Calculated properties

With hybrid DFT (HSE06), we obtain for a Bi-on-Ga substitution (BiGa) in 3R-copper gallium oxide (25% Bi-doped) a computed largest spacing between adjacent energy levels near the Fermi level of 2.557 eV and a computed energy gap between occupied and unoccupied states of 2.557 eV. In the lab, undoped CuGaO2 (R-3m) shows a band gap of 2.55 eV (powder, optical absorption). Calculations on a Co-on-S substitution (CoS) (site 3 of 3) in titanium trisulfide in P2₁/m, No. 11 (1/24 substitution) with hybrid DFT (HSE06) yield a computed largest spacing between adjacent energy levels near the Fermi level of 0.562 eV, a computed energy gap between occupied and unoccupied states of 0.562 eV, a total spin moment per cell of 1 Bohr magnetons and a maximum local spin moment of 1.963 Bohr magnetons. Experimentally, undoped TiS3 (P21/m) has a band gap of 1.3 eV. Calculations on an O-on-F substitution (O_F) (next to 1 Ca and 2 V) in VCaF₄ in I4₁md, No. 109 (1/16 substitution) with RS-DDH yield a computed largest spacing between adjacent energy levels near the Fermi level of 3.014 eV, a computed energy gap between occupied and unoccupied states of 3.014 eV, a total spin moment per cell of 11 Bohr magnetons and a maximum local spin moment of 2.442 Bohr magnetons. With HISS, we obtain for a neutral S vacancy (3-fold site) in AlPS4 in C2/m (48-atom cell) a computed largest spacing between adjacent energy levels near the Fermi level of 3.192 eV and a computed energy gap between occupied and unoccupied states of 3.192 eV. With N12-SX, we obtain for a Zr-on-Ta substitution (ZrTa) in NbTaLi₂O₆ in R3, No. 146 (1/4 substitution) a computed largest spacing between adjacent energy levels near the Fermi level of 4.883 eV, a computed energy gap between occupied and unoccupied states of 0.000 eV, a total spin moment per cell of 1 Bohr magnetons and a maximum local spin moment of 0.128 Bohr magnetons. Calculations on a Mo-on-Mg substitution (MoMg) in magnesium peroxide in Pa3̄, No. 205 (1/16 substitution) with DFT (r2SCAN) yield a computed largest spacing between adjacent energy levels near the Fermi level of 1.479 eV and a computed energy gap between occupied and unoccupied states of 1.134 eV. When MgO2 (Pa-3) is measured, the optical gap is 4.41 eV (nanostructure, UV-Vis absorption). With hybrid DFT (HSE06), we obtain for an Ag-on-Cu substitution (AgCu) in CuYSTe in R3̄m, No. 166 (12.5% Ag-doped) a computed largest spacing between adjacent energy levels near the Fermi level of 2.009 eV and a computed energy gap between occupied and unoccupied states of 2.009 eV. Calculations on Ni4ZnO5 in C2/m with DFT (r2SCAN) (remark: not the ground state) yield a computed largest spacing between adjacent energy levels near the Fermi level of 1.334 eV and a computed energy gap between occupied and unoccupied states of 1.334 eV.